First-principles data

- manganese molybdenum oxide (Mn3MoO6) [R3, #146]: r2SCAN+U volume 11 Å³ per atom
- lanthanum vanadium fluoride (LaVF7) [P21/c, #14]: r2SCAN+U+rVV10 density 4.58 g/cm³, energy above competing phases 7 meV/atom
- niobium telluride (Nb2Te) [P4/nmm, #129]: r2SCAN+rVV10 shear modulus 35 GPa, Young's modulus 91 GPa
- Ge2SeS [P21/m, #11]: rev-vdW-DF2 magnetic moment 0.0 μB per atom
- La2CuAlO6 [P21/c]: r2SCAN+U volume 12 Å³ per atom
- magnesium nickel sulfide (MgNi3S4) [R-3m, #166], (10-14) surface plane: r2SCAN ionization energy 5.2 eV
- Pb2Sb2Te3(11-23) [R-3m, #166]: r2SCAN+rVV10 (remark: perhaps lowered by a distortion) surface energy 0.3 J/m²
- titanium chromium carbide (Ti3CrC4) [Cmmm, #65]: r2SCAN shear modulus 186 GPa, Young's modulus 451 GPa
- iron niobium telluride (FeNbTe2) [Pmna, #53], (010) surface plane: r2SCAN work function 4.5 eV
- MnF3 [I41/a], start: HSE06: G0W0@HSE06 band gap by G0W0 from HSE06 4.52 eV, least direct gap within one spin by G0W0 from HSE06 4.75 eV, splitting of the conduction edge between the spins by G0W0 from HSE06 2.56 eV, splitting of the valence edge between the spins by G0W0 from HSE06 3.06 eV
- ScS2 [Pnma]: HSE06 calculated band gap 2.4 eV
- GaPO4 [P21, #4]: r2SCAN magnetic moment 0.0 μB per atom
- Na3CdOF3 [P4/mmm, #123]: HSE06 calculated least direct gap 4.24 eV, calculated band gap with spin-orbit coupling 2.13 eV
- NbFe4Al7 intermetallic [P4/mmm, #123], double counting: fixed, bands: pbesol, kelvin: 600: PBEsol+DMFT at 600 K with a fixed double counting magnetic ions' share of the states at the poorer edge of the gap by DMFT, taken as 0 if there is no gap or a wide band sets it 0.00 %
- AuGaHfO3 [P-1]: r2SCAN magnetic moment 0.0 μB per atom
- lanthanum tungsten oxide (La2WO5) [C2/m, #12]: r2SCAN density 7.35 g/cm³, energy above competing phases 33 meV/atom, cohesive energy 6.95 eV/atom
- cesium copper bromide (Cs3Cu2Br9) [R-3c, #167]: r2SCAN largest atomic moment 0.67 μB, magnetisation 0.00 T, lead of parallel spins over the best other order -25 meV per magnetic atom
- MnFeO2(OH) [Pna21]: r2SCAN+U+rVV10 largest atomic moment 4.11 μB, magnetisation 0.00 T, lead of parallel spins over the best other order -173 meV per magnetic atom
- α-Cu2V2O7: r2SCANh calculated band gap 2.8 eV; vs experiment: band gap = 2.13 eV (powder, diffuse reflectance)
- Sb2TeS2 [R3m, #160]: r2SCAN+rVV10 magnetic moment 0.0 μB per atom
- calcium indium oxide (CaIn2O2) [Cm, #8]: r2SCAN calculated band gap 0.0 eV
- Y2In3N5 [Cmc21]: r2SCAN formation energy -0.7 eV per atom
- cadmium titanium selenide (CdTi2Se4) [C2/m, #12]: r2SCAN volume 22 Å³ per atom
- yttrium molybdenum oxide (Y2Mo2O7) [Fd-3m, #227]: r2SCAN density 5.91 g/cm³, cohesive energy 6.48 eV/atom, states at Fermi level 0.229 per eV per atom